Simulation summary

## Na₃Cu₂FeO₆ (C2/m, no. 12)
r²SCAN+U results
volume per atom: 10.2 A^3/atom

## CsRbO (P-62m)
r²SCAN+rVV10 results
volume per atom: 25.1 A^3/atom

## Y2Ru2BeB3 (P21)
r2SCAN meta-GGA results
volume per atom: 12.9 A^3/atom

## PCl₉ (P4/nmm, no. 129)
r²SCAN+D4 results
volume per atom: 29.2 A^3/atom

## Tl₃TaTe₄ (I-43m, no. 217)
DFT (PBE) results
volume per atom: 38.0 A^3/atom

## Cs2CrVCl6 (C2/m)
r²SCAN+U results
volume per atom: 28.4 A^3/atom

## Ca₂BN₂(N₃) (P4/mmm, no. 123)
r2SCAN meta-GGA results
volume per atom: 13.9 A^3/atom

## LaZrSbO₆ (P312, no. 149)
r2SCAN meta-GGA results
volume per atom: 14.5 A^3/atom

## AcVF₆ (R-3, no. 148)
r²SCAN+rVV10 results
volume per atom: 12.5 A^3/atom

## Li₂Au₄S₃ (I-42m, no. 121)
r2SCAN meta-GGA results
volume per atom: 20.4 A^3/atom

## Y₂Cu₆Be₁₁ (R-3m, no. 166)
DFT (PBE) results
volume per atom: 11.3 A^3/atom

## HfP₂S₆ (Fdd2, no. 43)
r2SCAN meta-GGA results
volume per atom: 27.7 A^3/atom

## YZr₃N₄ (P4/mmm, no. 123)
r2SCAN meta-GGA results
volume per atom: 12.6 A^3/atom

## NaF (P6₃/mmc, no. 194)
HSE06 hybrid DFT results
volume per atom: 12.5 A^3/atom
lab value: NaF (Fm-3m): volume 12.49 Å³/atom (341 K, diffraction)

## Rb2CuVS4 (Fddd)
DFT (PBE) results
volume per atom: 27.9 A^3/atom
lab value: volume 26.55 Å³/atom (293 K, diffraction)

## CsCu₃O₂ (P-3m1, no. 164)
r2SCAN meta-GGA results
volume per atom: 21.0 A^3/atom
lab value: volume 21.65 Å³/atom (diffraction)

## LiZnPS₄ (I-4, no. 82)
r²SCAN+rVV10 results
volume per atom: 19.7 A^3/atom
lab value: volume 20.96 Å³/atom (diffraction)

## CuAlCl₄ (Pmn2₁, no. 31)
r²SCAN+rVV10 results
volume per atom: 23.2 A^3/atom
lab value: CuAlCl4 (Pna21): volume 25.06 Å³/atom (293 K, diffraction)

## SbTeBr (P3m1)
r²SCAN+rVV10 results
volume per atom: 33.1 A^3/atom

## SrMg₂P₂ (I4/mmm, no. 139)
r2SCAN meta-GGA results
volume per atom: 22.7 A^3/atom

## P₂NCl₇ (C2/c, no. 15)
r²SCAN+D4 results
volume per atom: 27.6 A^3/atom

## CuCoO3 (P1)
r²SCAN+U results
volume per atom: 9.0 A^3/atom

## CdRu2O4 (I41/amd)
r2SCAN meta-GGA results
volume per atom: 11.8 A^3/atom

## Ca6PdPb (Immm)
r2SCAN meta-GGA results
volume per atom: 33.4 A^3/atom

## LaGdFeGe₂ (C2/m, no. 12)
DFT (PBE) results
volume per atom: 22.2 A^3/atom

## Cs₂TlScF₆ (Fm-3m, no. 225)
r²SCAN0 results
volume per atom: 20.4 A^3/atom

## WB3P5 (P63mc)
r2SCAN meta-GGA results
volume per atom: 13.2 A^3/atom

## NbOI₃ (C2, no. 5)
r²SCAN+D4 results
volume per atom: 32.2 A^3/atom

## alpha-PbF₂
r²SCAN+rVV10 results
volume per atom: 15.6 A^3/atom
lab value: volume 15.91 Å³/atom (diffraction)

## Ti5CrSb2 (I4/mcm)
r2SCAN meta-GGA results
volume per atom: 17.7 A^3/atom

## KCuF₄ (I4/mcm, no. 140)
HSE06 hybrid DFT results
volume per atom: 16.1 A^3/atom

## NaSi2N3 (Cmc21)
r²SCAN+rVV10 results
volume per atom: 10.5 A^3/atom
lab value: volume 10.59 Å³/atom (293 K, diffraction)